Simulation summary

With r2SCAN+rVV10, we obtain for rhombohedral rubidium lead trifluoride (space group R3c) a total magnetic moment per atom of 0.00 μB per atom.

Calculations on fluorite-type praseodymium dihydride with the Hubbard-I limit (on PBEsol, with multiplets scaled to measurement) yield a f-ion oxidation state (Hubbard-I) of 3 and a VB → f electron transfer energy in the Hubbard-I limit of 2.6 eV.